{"formula": "FrAt", "sg": "Pm3̄m, cubic", "xc": "HSE06", "calculated widest DOS gap near the Fermi level EF [eV]": 3.429, "calculated ε(lowest unoccupied) − ε(highest occupied) [eV]": 3.429}
{"formula": "ordered Ga₀.₈Al₀.₂P₀.₈As₀.₂", "sg": "I4̄, tetragonal", "xc": "HSE06", "calculated widest DOS gap near the Fermi level EF [eV]": 2.216, "calculated ε(lowest unoccupied) − ε(highest occupied) [eV]": 2.216}
{"formula": "Bi₃InTe₆", "sg": "Cm, monoclinic", "case": "Sb on the Te site (site 6 of 6), substituted fraction x = 1/18", "xc": "PBEsol+D3(BJ)", "calculated widest DOS gap near the Fermi level EF [eV]": 0.315, "calculated ε(lowest unoccupied) − ε(highest occupied) [eV]": 0.000}
{"formula": "SrGa₂S₄", "sg": "Cccm, orthorhombic", "case": "La on the Sr site, substituted fraction x = 1/4", "xc": "r2SCAN+D3(BJ)", "calculated widest DOS gap near the Fermi level EF [eV]": 2.856, "calculated ε(lowest unoccupied) − ε(highest occupied) [eV]": 0.000, "measured": "undoped SrGa2S4 (orthorhombic, Fddd): band gap 4.4 eV"}
{"formula": "CdGa₂O₄", "sg": "P4̄2m, tetragonal", "xc": "LDA", "calculated widest DOS gap near the Fermi level EF [eV]": 1.385, "calculated ε(lowest unoccupied) − ε(highest occupied) [eV]": 1.385, "measured": "CdGa2O4 (Fd-3m): band gap 3.5 eV (powder, diffuse reflectance)"}
{"formula": "reidite (ZrSiO4)", "sg": "I41/a", "case": "Sn substituting for Zr, 1 in 8", "xc": "SCAN+rVV10", "calculated widest DOS gap near the Fermi level EF [eV]": 3.900, "calculated ε(lowest unoccupied) − ε(highest occupied) [eV]": 3.900, "measured": "undoped ZrSiO4 (body-centred tetragonal, I41/amd): band gap 6.5 eV (approximate experimental value)"}
{"formula": "BaWO4", "sg": "C2/c", "case": "Mo substituting for W, 1 in 4", "xc": "r²SCAN", "calculated widest DOS gap near the Fermi level EF [eV]": 4.616, "calculated ε(lowest unoccupied) − ε(highest occupied) [eV]": 4.616}
{"formula": "ZrGe₂Si₃N₈", "sg": "Imm2, orthorhombic", "xc": "PBEsol", "calculated widest DOS gap near the Fermi level EF [eV]": 1.940, "calculated ε(lowest unoccupied) − ε(highest occupied) [eV]": 1.940}
{"formula": "In4ClI3", "sg": "Cmmm", "xc": "r2SCAN50", "calculated widest DOS gap near the Fermi level EF [eV]": 3.396, "calculated ε(lowest unoccupied) − ε(highest occupied) [eV]": 3.396}
{"formula": "Cu₂CdSiS₄", "sg": "I4̄2m, tetragonal", "case": "Bi on the Cd site, substituted fraction x = 1/5", "xc": "PBEsol", "remark": "doubtful", "calculated widest DOS gap near the Fermi level EF [eV]": 0.846, "measured": "undoped Cu2CdSiS4 (orthorhombic, Pmn21): band gap 2.45 eV"}
{"formula": "Ge3Si", "sg": "P21/m", "xc": "HSE06", "calculated widest DOS gap near the Fermi level EF [eV]": 0.667, "calculated ε(lowest unoccupied) − ε(highest occupied) [eV]": 0.667}
{"formula": "Ba2BiTaO6", "sg": "R-3", "case": "neutral O interstitial, 40-atom cell", "xc": "HSE06", "calculated widest DOS gap near the Fermi level EF [eV]": 3.822, "calculated ε(lowest unoccupied) − ε(highest occupied) [eV]": 3.822, "measured": "Ba2BiTaO6 (R-3): band gap 3.2 eV (film, 40 nm, optical absorption)"}
{"formula": "ordered W₀.₅Mo₀.₅SeTe", "case": "neutral W-on-Mo antisite in a sheet, 36-atom simulation cell", "xc": "PBEsol", "calculated widest DOS gap near the Fermi level EF [eV]": 1.168, "calculated ε(lowest unoccupied) − ε(highest occupied) [eV]": 1.168}
{"formula": "Al4N3P", "sg": "Cmc21", "case": "neutral H interstitial, 48-atom cell", "xc": "HSE06", "calculated widest DOS gap near the Fermi level EF [eV]": 1.384, "calculated ε(lowest unoccupied) − ε(highest occupied) [eV]": 1.002, "cell spin magnetic moment [μ_B]": 1, "highest spin moment of any atom [μ_B]": 0.204}
{"formula": "Rb2AgCl7", "sg": "C2/m", "case": "neutral Cl vacancy (next to 2 Cl), 40-atom cell", "xc": "r²SCAN", "remark": "doubtful: the result may have an error that comes from the set-up or the analysis", "calculated widest DOS gap near the Fermi level EF [eV]": 0.683}
{"formula": "InGa₃Al₂Sb₆", "sg": "C2, monoclinic", "case": "neutral Al-on-Ga antisite (site 2 of 3), 36-atom simulation cell", "xc": "HSE06", "calculated widest DOS gap near the Fermi level EF [eV]": 1.115, "calculated ε(lowest unoccupied) − ε(highest occupied) [eV]": 1.115}